First-principles data

According to r2SCAN meta-GGA, SrSn2Sb2As4 in P-3m1 has a K0 of 41 GPa.
At the r2SCAN meta-GGA level, CeVO4 in P21/m shows a K0 of 63 GPa. When CeVO4 (zircon, I41/amd) is measured, the bulk modulus is 125 GPa (powder, 300 K, high-pressure synchrotron XRD).
According to r²SCAN+U, LiCrTc2O6 in R3 has a K0 of 150 GPa.
According to r2SCAN meta-GGA, NaAuF2 in R-3m has a K0 of 47 GPa.